Calculated properties

Formula, Space group, Case, Theory, Remark, Result, experimental value
alpha-AlF3(11-20), -, "ligand transfer F* + AlCl(CH3)2 → Cl* + AlF(CH3)2, which hands Cl to a top Al atom (originally bonded to 5 F), 1.39 nm² cell", HSE06-D3(BJ)//r2SCAN+rVV10, r2SCAN+rVV10 missed its lab check on barriers; a higher saddle may lie on the way; a lower path may exist, "forward activation barrier starting from the adsorbed reactant 0.18 eV; relative energy of the transition state, with the separated reactants as zero -1.74 eV; E_a,rev (from the adsorbed products) 0.22 eV", -
Cu6Sn5, C2/c, "η′-phase structure, axes b < c < a, β = 98°", RPBE, -, cell parameter a 11.268 Å; cell length b 7.470 Å; lattice parameter c 10.050 Å; β angle 98.56 degrees, "a = 11.022, b = 7.282, c = 9.827 Å (on the paper's own axes)"
diamond (Fd-3m) with Sb on 0.781% of the C sites (1.4×10²¹ cm⁻³), -, "periodic array of neutral dopants, at the undoped r2SCAN lattice, no spin-orbit coupling", TASK on r2SCAN geometries, the same calculation in HSE06 missed its lab check, Fermi level relative to the valence band maximum 4.405 eV; electron optical effective mass 0.391 m_0; bare plasma energy 2.21 eV, -
"Y-substituted AlN in the layered hexagonal phase, kept flat, with Y at 33.3% cation-site occupancy", -, "clamped to the wurtzite phase's (0001) plane at -2% biaxial strain, one quasi-random Al32Y16N48 cell", r2SCAN+rVV10, -, "cell volume per cation 24.16 Å^3; c/a ratio 1.583; (σ_xx + σ_yy)/2 with z along the plane normal, tensile positive -22.4 GPa", -
diamond (110) face with all other surface sites capped by H atoms, -, "reaction H(g) + CH3* → CH4(g) (abstraction by a radical) at a surface C atom, a neighbouring C bears H, 1.07 nm² cell", ωB97M-V//r2SCAN+rVV10, not checked against measurements, "ΔE_ads before reaction (negative if bound) 0.04 eV; reaction energy ΔE, separated reactants → separated products -1.68 eV; E_rxn with the gaseous product still adsorbed, relative to the separated reactants -1.85 eV; desorption energy E_des (gaseous product) 0.17 eV", -
"two-step (AB) thermal ALD of Mo on single-crystal Mo(111), A = MoOCl4, B = HCOOH", -, "doses: 10 Pa for 2 s then 100 Pa for 10 s, with 5 s purges", a mean-field microkinetic model on RPBE//rev-vdW-DF2 (worse than guessing on published processes), "this model missed its lab check; a real surface may go on oxidising; saturation is unsure, as dense layers rebuild the surface; no growth of Mo, with solid MoCl2 favoured; that may be false, as this functional puts deposition too far uphill", net Mo growth per cycle at 100 °C 0.00 atoms/nm², -
reaction Rh(MeCp)(chd)* + H* → Rh(chd)* + MeCpH* on Rh(211) precovered with 11.2 H per nm², -, "1.78 nm² cell, MeCpH: 1-methylcyclopentadiene, chd: 1,3-cyclohexadiene", rev-vdW-DF2, "this method missed its lab check on clean surfaces' barriers; an adsorbate's ring lies on the surface, and has nearly left its metal; the barrier may be too low, as DFT didn't follow the whole path; only an estimate, as no saddle converged", "E_TS − E_IS, with the reactants adsorbed separately as the initial state 1.09 eV", -
ZnS, F-43m, "N on S's site at the perfect screw dislocation, Burgers vector 1/2⟨110⟩, line along ⟨110⟩, core structure: shuffle set, in the middle of a six-membered ring, one defect per 15.2 Å of line", DFT-r2SCAN, this method missed its lab check in Si, "E_b to the dislocation (E_b > 0 attractive), E_F − E_VBM = 0.12 eV 0.51 eV; E_b to the dislocation (E_b > 0 attractive), E_F − E_VBM = 2.52 eV 0.25 eV", -
α-cristobalite SiO2(101) with 4.9 single silanols per nm², -, "reaction O-Zr(NMe2)3* + H2S → O-Zr(NMe2)2(SH)* + HNMe2 (co-reactant's ligand exchange; following O-H* + Zr(NMe2)4 → O-Zr(NMe2)3* + HNMe2; the grafted Zr is bonded to one O and one OH of the surface), 1.63 nm² cell", r2SCAN+rVV10, the starting surface has a lower form, equilibrium length of the product's newly created Zr-S bond 2.52 Å, -
aqueous cleavage of the Si-Si bond of SiF3-SiH2PH2 (a cluster model of phosphorus-doped silicon) by HF, -, "3 further explicit waters, etchant at 1 mol/L, associative path", PBE0-D3(BJ)/SMD//B3LYP-D4, this method missed its lab check, "ΔG(separated reactants → reactant complex) at 25 °C 32.2 kJ mol⁻¹; Gibbs energy of the first transition state relative to the separated reactants (Si-F forms, Si-O forms and H transfer, 25 °C) 57.5 kJ/mol; G_rel of the intermediate (adduct, 25 °C, separated reactants as reference) 42.1 kJ mol⁻¹; G_rel(TS2) for Si-Si scission and H transfer (T = 25 °C, isolated reactants = 0) 111.3 kJ mol⁻¹; relative Gibbs energy of the post-reaction complex (25 °C, separated reactants as zero) -81.0 kJ mol⁻¹", -
zinc-blende Ge0.5Si0.5, -, Pd dopant on a Si site, DD-RSH-CAM, -, "shortest Pd–Ge bond length, q = +1 2.44 Å; Δr(Pd) from the lattice site, q = +1 0.00 Å", -
beta-Si3N4, P63/m, "C on N's site next to Mg on Si's site, charge 0, spin 1/2, on the N site with 3 Si at a mean 1.73 Å, about C1 symmetry, nucleus: N with 3 Si at 1.71 to 1.72 Å, 2.56 Å from the atom with the most spin", DFT-HSE06, -, isotropic hyperfine parameter A_iso of ¹⁴N 3.62 MHz; ¹⁴N anisotropic hyperfine constant b (A∥ = a + 2b) 2.57 MHz; e²Qq/h (¹⁴N) -1.90 MHz; η 0.14; Voronoi spin population of the atom 0.043 electrons; s-orbital spin population in the atom's PAW sphere 0.002 electrons, -
zinc-blende InP, F-43m, "Au migration by the interstitial mechanism, path: the lowest for long-range travel, charge +1", DFT-r2SCAN, a rival form or path lies close; this method missed its lab check, "lowest principal value of the migration dipole tensor, P_saddle − ⟨P_ground⟩ with the ground state averaged over its orientations (positive when it dilates the lattice) -2.6 eV; intermediate principal value of the saddle-point elastic dipole tensor relative to the orientation-averaged ground state (positive = expansive) -1.2 eV; maximum eigenvalue of the elastic dipole difference P_saddle − ⟨P_gs⟩, with ⟨ ⟩ the average over orientations (positive = expansive) 1.4 eV", -
(3OH + H2O)/GaN(0001) with one adsorbate on each top-layer Ga, -, "surface O atom (bonded to 2 H and Ga; donating 2 H bonds to O; level with the adsorbate-free surface's top heavy atom) beside reacted hexafluoroacetylacetone (enol) (split into C5HF6O2 (with no bond to the surface) and H (on O)), coverage 0.95 per nm²", PBEsol ΔSCF on r2SCAN+rVV10 geometries, "its lab check passed, but had no case like this; the slab has an unscreened polarization field; the surface is metastable, as it has a lower form; the slab's own field lowers the top's lines by roughly 0.2 eV against the substrate's; other products may be lower", "O 1s BE (vs. E_vac of the adsorbate-free surface, one-point calibration to experiment) 537.45 eV", -
the reaction Ir(acac)(CO)2* → Ir(acac)(CO)* + CO* on Ir(211) precovered with 7.7 CO per nm², -, "1.82 nm² cell, acac: acetylacetonate", r2SCAN+rVV10//rev-vdW-DF2, the same calculation in rev-vdW-DF2 missed its lab check on clean surfaces' barriers, "TS energy vs. gas-phase reactant -2.73 eV; change in transition-state energy from the clean surface, with both energies relative to the gas 2.37 eV", -
the reaction Cu(hfac)(cod)* + H* → Cu(cod)* + Hhfac* on Al/Cu-terminated θ-CuAl2(101), -, "Hhfac: hexafluoroacetylacetone (enol), cod: 1,5-cyclooctadiene, hfac: hexafluoroacetylacetonate", optB88-vdW//rev-vdW-DF2, "the same calculation in rev-vdW-DF2 missed its lab check; the saddle is only one stage's, and another may be higher; a lower path, on which other bonds change too, may exist; a much lower path may exist; DFT didn't follow the whole path", "E_TS − E_IS, with the reactants adsorbed separately as the initial state 2.40 eV", -
bixbyite In2O3, No. 206, "Mo dopant on an In site, C2-symmetric In site, charge +2, 1 unpaired electron, no free-carrier scattering, 1e20 defects/cm³", r2SCAN + T-matrix and Boltzmann transport, this method missed its lab check on dopants that give free carriers; the defect's scattering is probably a little low; leaves out scattering by the defect's spin or reorientation, "κ_L (300 K, boundary MFP 20 nm) 3.45 W/mK; κ_L (300 K, boundary MFP 100 nm) 5.68 W/mK; κ_L (300 K, boundary MFP 1000 nm) 9.61 W/mK", -
amorphous In-Zn-O with In:Zn = 5:1, -, "O atom (neighbours In at 1.99 Å (which has 4 O), In at 2.15 Å (5 O), In at 2.21 Å (5 O); 1.94 Å from the defect) at an O vacancy (charge +2; the missing O was bonded to 3 In; nearest metals In at 1.9 Å, In at 2.0 Å, In at 2.2 Å, In at 3.7 Å and In at 3.9 Å)", r2SCAN with half a core hole, such values missed their lab check; a learned potential made the glass, "O K-edge XANES onset shift (same atom, with defect minus without) -1.14 eV; change in oxygen K-edge X-ray absorption centroid energy from that of the same atom without the defect -0.57 eV", -
O vacancy near the interface of orthorhombic HfO2(100) on amorphous SiO2, -, "0.6 Å into the amorphous SiO2 from interface 1, at a site bonded to 1 Hf + 1 Si", DFT-r2SCAN, one site in one model; the same calculation in HSE06 missed its lab check, defect effective U parameter centered on charge state +1 -1.23 eV; defect effective U parameter centered on charge state 0 2.74 eV, -
otherwise H-covered Si(110), -, "gain peak (mostly the symmetric B-H stretch of BH2 bonded to two Ge) in the infrared difference spectrum (after less before, reacting groups only, field normal to the surface, 20 cm-1 line width) of the step B2H6(g) → BH3* + BH3(g) (at two bonded surface atoms (bare Ge and bare Ge)), 1.3 nm² cell", r2SCAN+rVV10, the product may have lower forms, harmonic normal-mode frequency 2541 cm^-1, -
SiBr2CH3(ads) → CH3(ads) + SiBr2(ads) on W(110), -, -, optB88-vdW//rev-vdW-DF2, "the same calculation in rev-vdW-DF2 missed its lab check; the barrier may be far too high, as the path may not begin at the reactant's lowest pose; only an estimate, as no saddle converged; a reactant or product has no intact minimum; further bonds break past the saddle", activation barrier relative to the adsorbed reactant 1.65 eV, -
amorphous InGaZnO4 of low density (5.24 g/cm³), -, "O atom (neighbours Zn at 1.92 Å (which has 4 O), Zn at 1.97 Å (4 O), Zn at 2.13 Å (4 O), In at 2.17 Å (6 O)), defect-free, quenched sample 5, 1 eV broadening, energy scale calibrated to ZnO's measured peak", r2SCAN with half a core hole, not checked against measurements; a learned potential made the glass, "O K-edge σ_abs at peak 1 of 3 1.16 Mb; oxygen K-edge photoabsorption cross section at peak 2 of 3 1.24 Mb; O K-edge XAS peak height (absolute cross section, 3rd of 3 peaks) 0.65 Mb", -
monoclinic Ga2O3, -, "Na dopant on a Ga site, on the Ga site with 6 O neighbours at a mean 2.00 Å, net spin 1 μB at charge -1 and 0 μB at charge -2", DFT-r2SCAN, "the host also self-traps holes; from an extrapolated curve; such barriers missed their lab check, and real ones can be far lower", classical barrier for hole capture at charge state -2 (configuration-coordinate diagram) 0.04 eV, -
HfO2/SiO2/Si(001), -, Hf atom (bonded to 6 O at 1.92 to 2.24 Å; 2.4 Å from the defect's centre; 2.3 Å into the amorphous HfO2 from the SiO2/HfO2 interface nearest the channel's upper face) at an O vacancy (charge +2; 1.1 Å into the amorphous HfO2 from the SiO2/HfO2 interface nearest the channel's upper face) in a stack, HSE06 ΔSCF, "atoms' shifts narrowly missed their lab check; one small model of the interface; includes a wider rearrangement of the stack; without the defect, a final state kept from drawing electrons into an empty level; a final state kept from drawing electrons into an empty level; the frozen core made Hf's shifts 21% too large in test molecules", Hf 4f binding energy shift with respect to the same atom without the defect 0.49 eV, -
oxidation of the Ga–As bond in the GaAs cluster model GaCl2(H2O)-AsH2 by Br2 in aqueous solution, -, "3 further explicit waters, etchant at 1 mol/L, multistep oxidation", ωB97M-V/SMD//B3LYP-D4, this method missed its lab check; includes the metal's uptake of water; the metal may hold too few waters, electronic energy of the intermediate relative to the separated reactants (with the bond whole and no new group other than water on the metal after the oxidant has split) -236.2 kJ/mol; electronic energy of the gallium–arsenic bond cleavage transition state (TS2) referenced to the infinitely separated reactants -235.3 kJ mol⁻¹, -
amorphous In-Zn-O with In:Zn = 1:2, -, "O atom (neighbours Zn at 1.89 Å (which has 3 O), Zn at 2.07 Å (4 O), In at 2.29 Å (6 O), In at 2.32 Å (5 O); 2.3 Å from the defect) at an O vacancy (charge 0; the missing O was bonded to 5 Zn; nearest metals Zn at 1.7 Å, Zn at 1.8 Å, Zn at 2.0 Å, Zn at 2.1 Å and Zn at 2.5 Å)", LAK on r2SCAN geometries, such values missed their lab check; a learned potential made the glass; it may ionize in a larger cell, C_Q (e²qQ/h) of ¹⁷O 2.19 MHz; quadrupole asymmetry parameter η 0.23, -
RuO2, P42/mnm, "interstitial F, most stable site, F taken from F2 gas", r2SCAN+rVV10 on rescaled r2SCAN geometries, "not checked against measurements; run without spin, though r2SCAN would give the crystal moments", solution energy without ZPE correction 1.55 eV; solution energy E_sol with r²SCAN ZPE 1.59 eV, -
amorphous InGaZnO_x (In/Ga/Zn molar ratio 3/1/2), -, "O atom (neighbours Ga at 1.85 Å (which has 4 O), Zn at 1.92 Å (3 O), In at 2.05 Å (5 O), Zn at 2.49 Å (6 O); 2.87 Å from the defect) at an O vacancy holding one H (charge +1; as H on metal; the missing O was bonded to 1 In and 2 Zn; nearest metals Zn at 1.9 Å, Zn at 2.0 Å, In at 2.1 Å, In at 3.3 Å and Ga at 3.4 Å)", HSE06 ΔSCF on r2SCAN geometries, "not checked against measurements; a learned potential made the glass; without the cell's charged background, about 0.2 eV higher per unit of positive charge", ΔE_B(O 1s) with respect to the pristine-film O average 0.59 eV, -
gaseous SiHF2I, -, name: difluoroiodosilane, binary-encounter-Bethe (BEB) theory on G0W0 levels//ωB97X-D3(BJ), not checked against measurements, electron-impact total ionization cross section (TICS) at 100 eV 9.62 Å²; electron-impact total ionization cross section (TICS) at 200 eV 7.75 Å²; electron-impact total ionization cross section (TICS) at 500 eV 4.64 Å²; electron-impact total ionization cross section (TICS) at 1000 eV 2.84 Å², -
gaseous W(PF3)3, -, name: tris(trifluorophosphine)tungsten, binary-encounter-Bethe (BEB) theory on G0W0 levels//ωB97X-D3(BJ), not checked against measurements, ⟨σ_ion v⟩ for Maxwellian electrons at kT_e = 2 eV 7.8e-16 m³/s; ⟨σ_ion v⟩ for Maxwellian electrons at kT_e = 3 eV 5e-15 m³/s; ⟨σ_ion v⟩ for Maxwellian electrons at kT_e = 5 eV 2.8e-14 m³/s; ⟨σ_ion v⟩ for Maxwellian electrons at kT_e = 10 eV 1.4e-13 m³/s, -
Sc-Al compound ScAl, No. 221, "isolated [111] wire in vacuum, 1.26 nm in diameter,, 38 atoms per repeat, as Al19Sc19", PBEsol on rescaled r2SCAN geometries, partly reconstructed from the ideal cut; functionals differ widely on its moments, density of states at the Fermi level 1.19 states/(eV atom), -
zirconium nitride ZrN, No. 225, "in compression along [110], other stresses relaxed", DFT-r2SCAN, -, compressive Cauchy stress at a compressive strain of 0.8% 2.88 GPa; compressive Cauchy stress at a compressive strain of 2% 7.37 GPa; compressive Cauchy stress at a compressive strain of 4% 15.5 GPa; compressive Cauchy stress at a compressive strain of 6% 24.9 GPa; compressive Cauchy stress at a compressive strain of 8% 35.2 GPa; compressive Cauchy stress at a compressive strain of 10% 45.9 GPa, -